First-principles data

PdAu2Zn2 [R-3m], -1.5% biaxial strain in the (0001) plane | DFT (LDA) | density of electronic states g(E) within roughly 0.2 eV on either side of the Fermi level: 0.221 states/eV per atom
LuIr intermetallic [P63/mmc] | AM05 | cell volume per atom: 21.2 Å^3/atom [experiment: LuIr (Pm-3m): volume 18.46 Å³/atom (diffraction)]
Zr8MgAl intermetallic [P4/m] | DFT (r2SCAN) | ΔE_f: -0.09 eV per atom
Al3Ga5P3As4Sb [Pm] | DFT (r2SCAN) | ΔE_f: -0.48 eV per atom
CuInSiS4 [I-4] | DFT (PBEsol) | softest optical mode frequency at q = 0 (negative if unstable): 83.80 1/cm | mean high-frequency relative permittivity: 7.226 | directionally averaged long-wavelength refractive index: 2.688
Ge3Si2 [Imm2] | DFT (r2SCAN) (remark: without LO-TO splitting) | maximum zone-center phonon frequency (no LO-TO splitting): 476 1/cm
Ga2AlNP2 [P3m1] | PBEsol+D3 | ΔE_f: -0.43 eV per atom
chalcopyrite MgSiN2, [110] axis strained uniaxially by +4.5% | GAM | strain energy: 12.85 meV per atom | axial stress under uniaxial loading (tensile positive): 8.561 GPa